Computed values

We ran r2SCAN+U on CoAs2O4 (P42/mbc, no. 135) and found that its net spin moment is 0.00 μ_B/atom.

We ran DFT (r2SCAN) on Zn(NH2)F (Pmm2) and found that its calculated band gap is 3.32 eV.

We ran DFT (r2SCAN) on Na3Mo8N12 (C2/m) and found that its crystallographic density D_x is 6.82 g/cc, its formation energy with respect to competing phases is -21 meV per atom, its E_coh is 5.18 eV atom⁻¹ and its density of states at the Fermi level is 0.16 per eV per atom.

We ran DFT (r2SCAN) on GdV3O6 (P212121, no. 19) and found that its mean atomic volume is 10.9 A^3/atom.

When WFeSi (F-43m, no. 216) is calculated with DFT (r2SCAN), the mean atomic volume is 13.9 A^3/atom.

When the (0001) surface of KPtGa4Ge2 (R-3m, no. 166) is calculated with r2SCAN+rVV10, the E_vac − E_F is 1.58 eV.

When In2SiO5 (C2/c, no. 15) is calculated with DFT (r2SCAN), the crystallographic density D_x is 5.62 g/cc, the formation energy with respect to competing phases is 18 meV per atom and the E_coh is 5.25 eV atom⁻¹.

When SrLaBiTe (F-43m) is calculated with r2SCAN+rVV10, the net spin moment is 0.00 μ_B/atom.

Experiment gives RbAu (Pm-3m) a volume of 34.64 Å³/atom (diffraction). When RbAu (Pm-3m, no. 221) is calculated with r2SCAN+rVV10, the mean atomic volume is 32.7 A^3/atom.

When LaZn3Al2 (Cmmm, no. 65) is calculated with DFT (r2SCAN), the calculated band gap is 0.00 eV.

We ran r2SCAN+U+rVV10 on CuZr2O5 (P21/c, no. 14) and found that its largest local moment is 0.65 Bohr magnetons, its net magnetization is 0.00 T and its ferromagnetic stabilization energy relative to the lowest competing magnetic order is -2.7 meV per magnetic atom.

When interstitial H in YCu2ScSe4 (P3m1, no. 156) is calculated with r2SCAN, against HSE06's band edges, the donor level below the CBM is 1.01 eV, the acceptor level above the VBM is 0.74 eV, the depth of the deepest CTL from the closest band edge is 0.74 eV and the defect formation energy of interstitial hydrogen in the +1 charge state for E_F at the top of the valence band is 1.17 eV.

We ran DFT (r2SCAN) on Co3Ni2CuTe2 (P3m1) and found that its largest local moment is 2.15 Bohr magnetons, its net magnetization is 0.00 T, its magnitude of the spin polarization at the Fermi level is 0.00 % and its ferromagnetic stabilization energy relative to the lowest competing magnetic order is -4 meV per magnetic atom.

When the (100) surface of TaIrGe (Pnma) is calculated with DFT (r2SCAN), the E_vac − E_F is 4.38 eV.

When AlP2O6NH3F (P3, no. 143) is calculated with DFT (r2SCAN), the shear modulus G is 35 GPa and the modulus of elasticity in tension is 85 GPa.

We ran DD-r2SCANH on Ca3(PO4)2 (P-1, no. 2) and found that its smallest vertical gap relative to the band gap E_g, both from DD-r2SCANH is 0.07 eV.

When the (131) surface of Na4ZnTeO6 (C2/m) is calculated with DFT (r2SCAN), the specific surface energy is 0.69 J m⁻².

We ran DFT (r2SCAN) on Pd2MnIn (Fm-3m, no. 225) and found that its bulk modulus K is 137 GPa.

When TaWTcC2N (Pmm2, no. 25) is calculated with DFT (r2SCAN), the mean atomic volume is 10.3 A^3/atom.

When Os2TiGe (Fm-3m, no. 225) is calculated with hybrid DFT (HSE06), the calculated band gap is 0.57 eV.

We ran DFT (r2SCAN) on Y2Al2C3 (R-3m) and found that its mean atomic volume is 14.0 A^3/atom.

We ran DFT (r2SCAN) on ScRhIr2Au2 (C2/m, no. 12) and found that its net spin moment is 0.00 μ_B/atom.

We ran DFT (r2SCAN) on MgBeSi2N4 (Pc) and found that its CBM effective mass is 0.51 m0.

We ran DFT (r2SCAN) on Hf3Re2N (P4132, no. 213) and found that its E_f is -0.82 eV atom⁻¹.

We ran DFT (r2SCAN) on RePt6Ge (Fm-3m, no. 225) and found that its calculated band gap is 0.00 eV.

We ran r2SCAN+rVV10 on La3Sb2N (Pnma, no. 62) and found that its crystallographic density D_x is 6.13 g/cc, its formation energy with respect to competing phases is 38 meV per atom and its E_coh is 5.39 eV atom⁻¹.

We ran hybrid DFT (HSE06) on BaAg2Se2 (I4/mmm, no. 139) and found that its calculated smallest direct band-gap energy E_g,dir is 1.71 eV.

We ran DFT (r2SCAN) on Ge5As4 (C2/m, no. 12) and found that its net spin moment is 0.00 μ_B/atom.

In experiments on Ga0.2In0.8As (alloy, F-43m), the band gap is 0.51 eV (film, 300 K, direct, epitaxial single crystal on (100) GaAs, n = 1e17 to 1e18 cm-3, electroreflectance). In experiments on In0.8Ga0.2As (alloy, zinc blende, F-43m), the band gap is 0.56 eV (film, 77 K, photoluminescence). When In4GaAs5 (P21, no. 4) is calculated with hybrid DFT (HSE06), the calculated smallest direct band-gap energy E_g,dir is 0.54 eV, the bandgap calculated with spin–orbit coupling (SOC) is 0.42 eV, the crystallographic density D_x is 5.51 g/cc and the formation energy with respect to competing phases is 13 meV per atom.

We ran DFT (r2SCAN) on Pb on Bi's site in CaBi2O4 (C2/c) and found that its room-temperature linewidth of the acceptor emission band is 0.54 eV.

We ran DFT (r2SCAN) on interstitial He in rutile HfO2 and found that its total magnetic moment of the cell with one extra He atom relative to the pristine cell is 0.00 Bohr magnetons.

We ran r2SCAN+rVV10 on BaIr4Al4 (P4/mmm, no. 123) and found that its bulk modulus K is 56 GPa.